{"formula": "AgCa", "case": "(001) slab, thickness ~14 Å, Au replacing the outermost Ag atoms", "xc": "r²SCAN", "vacuum work function [eV]": 3.0}
{"formula": "Pt2TiZrSi2 (100) surface", "sg": "Pmn2_1, #31", "case": "slab thickness = 3.8 Å", "xc": "vdW-DF-C09", "vacuum work function [eV]": 4.3}
{"formula": "2H-tantalum disulphide", "case": "2D sheet, 2L", "xc": "MS2", "vacuum work function [eV]": 6.1, "experimental value": "TaS2 (P63/mmc): work function = 5.6 eV"}
{"formula": "alpha-molybdenum digermanide (001) surface", "case": "slab thickness = 17.1 Å", "xc": "GGA-PBEsol", "vacuum work function [eV]": 4.0}
{"formula": "Rh4SrBaGe4 (010) surface", "sg": "C2/m, #12", "case": "slab thickness = 8.4 Å", "xc": "GGA-PBEsol", "vacuum work function [eV]": 3.9}
{"formula": "Hf2GaSi", "sg": "Pmn21", "case": "(100) surface, 5.6 Å film", "xc": "GGA-PBE", "vacuum work function [eV]": 4.2}
{"formula": "CsCl-type FeTi (110) surface", "case": "slab thickness = 10.3 Å", "xc": "GGA-PBEsol", "remark": "doubtful", "vacuum work function [eV]": 4.6}
{"formula": "Cr2SbTe", "sg": "P-6m2", "case": "(11-20) surface, 6.0 Å film", "xc": "HSE", "remark": "doubtful: this k-mesh is coarse for a metal", "vacuum work function [eV]": 4.6}